With PBEsol, we obtain for CuTe (R3m) a softest optical mode frequency at q = 0 (negative if unstable) of 62.37 cm-1. With PBEsol, we obtain for ordered MgS0.6Se0.2Te0.2 (Imm2) (pressurized to 1 GPa) a softest optical mode frequency at q = 0 (negative if unstable) of 42.62 cm-1, a mean high-frequency relative permittivity of 4.662 and a long-wavelength refractive index n∞ averaged over polarisation directions of 2.159. With MACE-MPA-0 (machine-learned potential), we obtain for Ta2Nb3Mn (R-3m) a softest optical mode frequency at q = 0 (negative if unstable) of 99.49 cm-1. Experiment gives Li2O (Fm-3m) an electronic permittivity of 2.68 (infrared reflectivity) and a refractive index of 1.644 (cubic, at 589 nm, 298 K). With r2SCAN+D4, we obtain for Li2O (Fm-3m) a softest optical mode frequency at q = 0 (negative if unstable) of 466.0 cm-1, a mean high-frequency relative permittivity of 2.734, a long-wavelength refractive index n∞ averaged over polarisation directions of 1.654 and a Δn (ne − no) of 0.000. Calculations on Y2ZrN3 (P-3m1) (pressurized to 16 GPa) with PBEsol yield a softest optical mode frequency at q = 0 (negative if unstable) of 155.9 cm-1. With HSEsol, we obtain for Zr4CN (Cmmm) ((010) plane strained biaxially by -2%) a softest optical mode frequency at q = 0 (negative if unstable) of 67.34 cm-1. With PBEsol, we obtain for Hg3S2Se (Immm) (at the lattice parameters of Cd3S2Se) a softest optical mode frequency at q = 0 (negative if unstable) of 42.21 cm-1. With PBEsol, we obtain for SnPbGe2Si8 (P1) (+2.4% biaxial strain in the (010) plane, other dimensions held) a softest optical mode frequency at q = 0 (negative if unstable) of 57.68 cm-1.